DFT results

| formula | symmetry | system | theory | remark | cell volume per atom [A^3/atom] | expt. |
|---|---|---|---|---|---|---|
| Ba1 In2 La2 S7 | #55 | - | optB86b-vdW | - | 24.3 | - |
| Rh2O3 | R-3c | - | r2SCAN0 | - | 10.3 | - |
| Cs2CuCl4 | Pnma | - | HSE06+D3 | - | 31.6 | volume 32.85 Å³/atom (diffraction) |
| Ag3PO4 | P-43n | - | AM05 | - | 13.5 | volume 13.68 Å³/atom (diffraction) |
| Eu1 Ge1 K2 Se5 | #14 | - | PBE+D3 | - | 28.1 | volume 29.22 Å³/atom (167 K, diffraction) |
| NH4Cl | P-43m | - | vdW-DF-cx | - | 9.2 | - |
| Ce1 K2 O8 P2 | #141 | - | vdW-DF2 | - | 17.0 | volume 15.86 Å³/atom (diffraction) |
| RbOs2O6 β-pyrochlore | - | - | vdW-DF-cx | - | 14.5 | volume 14.34 Å³/atom (2 K, diffraction) |
| beta-pyrochlore CsOs2O6 | - | - | HSEsol | - | 14.2 | - |
| scheelite-type calcium molybdate | #88 | structure relaxed at the r²SCAN level | AFQMC | in a supercell of 12 atoms, carried to the infinite crystal by the RPA | 12.9 | volume 12.98 Å³/atom (diffraction) |
| tetraberyllium boride | #129 | - | optB88-vdW | - | 7.8 | volume 8.00 Å³/atom (diffraction) |
| α-beryllium chloride | - | - | r2SCAN | - | 23.7 | volume 22.58 Å³/atom (diffraction) |
| B2 YMg | #221 | - | PBEsol | - | 26.6 | volume 27.65 Å³/atom (diffraction) |
| Cd1 Se4 Sn1 Tl2 | #121 | - | r2SCAN | - | 28.9 | - |
| strontium tetraborate | #31 | - | r2SCAN+D3 | - | 8.3 | volume 8.42 Å³/atom (diffraction) |
| rock-salt CaTe | Fm-3m | - | PBE+D3 | - | 31.1 | volume 31.93 Å³/atom (diffraction) |